Computed values

[DFT-PBE] Al3 Ir2 Mn3 in P-6m2, hexagonal, +1% uniaxial strain along [0001]: magnetic moment = 1.26 μB per atom
[DFT (LDA)] Co1 Cu1 Ni1 in P3m1, trigonal, -1.5% biaxial strain in the (10-10) plane: magnetic moment = 0.64 μB per atom
[DFT-PBE] CdZn3S2Te2 in Cmm2, +1.5% uniaxial strain along [001], other dimensions held: hole effective mass m_h* harmonically averaged over directions = 0.198 mₑ, energy relative to the unstrained structure = 1.211 meV/atom, uniaxial stress (tension positive) = 0.996 GPa
[DFT-PBE] Fe1 Nb5 Sn2 in I4/mcm, tetragonal: largest local magnetic moment (spin contribution) = 1.400 μ_B
[SevenNet-0 (machine-learned potential)] Co1 Ir1 Ni1 Si6 in P3m1, trigonal: elastic constant C44 = 9.79 GPa
[DFT-PBE] LaLuAl2O6 in R32, +2.4% biaxial strain in the (0001) plane, other dimensions held: calculated minimum direct energy gap = 4.707 eV
[DFT-PBEsol] L10 PtZn: density ρ = 15.46 g/cm3, mean nearest-neighbour (NN) spacing = 2.655 Å, lattice parameter a = 2.836 Å, unit-cell edge length c = 3.478 Å, mean Pt-site bond distance (CN = 12) = 2.715 Å; vs experiment: a = 2.864, c = 3.51 Å (diffraction)
[DFT-r2SCAN] Hg5S3Se2 in I-4m2, on the lattice of Cd5S3Se2: mean nearest-neighbour (NN) spacing = 2.583 Å, mean Hg-site bond distance (CN = 4) = 2.592 Å
[DFT-PBE] O8 Ta1 Ti3 in P2/m, monoclinic, on the lattice of Ti3VO8: largest local magnetic moment (spin contribution) = 0.126 μ_B
[DFT-PBEsol] triiron silicide in Pm-3m, cubic: lowest zone-center optical phonon frequency (negative if imaginary) = 213.7 cm-1
[TPSS] wolframite-type indium vanadate in P2/c, monoclinic (remark: doubtful: it includes the strain energy of another functional's geometry): energy per atom referenced to the C2/m structure = 16.16 meV/atom
[PBE+U] Ba1 Li1 O6 V2 in P4/mmm, tetragonal: largest local magnetic moment (spin contribution) = 0.710 μ_B
[RPBE] InGa2P3 in I-4m2, on the lattice of InGa2As3: calculated minimum direct energy gap = 0.604 eV
[PET-OMAD-S (machine-learned potential)] ordered In0.5Al0.5As0.5Sb0.5 in R3m, rhombohedral, -3.6% biaxial strain in the (0001) plane, other dimensions held: energy relative to the unstrained structure = 32.08 meV/atom, mean in-plane stress σ_∥ (positive = tensile) = -5.415 GPa
[DFT-r2SCAN] cubic SrRuO3 in Pm-3m: magnetic moment = 0.41 μB per atom; vs experiment: SrRuO3 (Pnma): net moment = 0.324 μB/atom (roughly, extrapolated to 0 K, by SQUID magnetometry, on a single crystal)
[HSE06@PBE] HfSnGe4Si2O16 in C2/m, +4.5% shear strain between [001] and [010]: calculated minimum direct energy gap = 4.006 eV
[PET-OMAD-S (machine-learned potential)] Al2 Co1 Ru1 in P2_1, monoclinic, +3% biaxial strain in the (100) plane, other dimensions held: energy relative to the unstrained structure = 27.89 meV/atom, mean in-plane stress σ_∥ (positive = tensile) = 10.82 GPa
[DFT-PBEsol] titanium orthosilicate in Cmmm, orthorhombic, -0.75% biaxial strain in the (010) plane (remark: doubtful): average high-frequency dielectric constant = 5.720
[PBE+U] K14 Mn2 O9 in P-3, trigonal: volume per atom = 21.4 Å³ per atom
[DFT-PBEsol] Mg2 O3 Zn1 in P-3m1, trigonal, +1% uniaxial strain along [0001]: hole effective mass m_h* harmonically averaged over directions = 1.039 mₑ
[DFT-PBEsol] O5 V1 W1 in Pmn2_1, orthorhombic: volume per atom = 12.5 Å³ per atom
[DFT-PBEsol] Cu2 Nb1 Si4 Y1 in P4mm, tetragonal: volume per atom = 15.5 Å³ per atom
[GFN1-xTB (tight binding)] Al2 As2 Ga1 P1 in P3m1, trigonal: volume per atom = 22.0 Å³ per atom
[DFT-PBE] Sn2ZnS3 in P-3m1 (remark: doubtful): density of states within about 0.2 eV of the Fermi energy = 0.043 states/eV per atom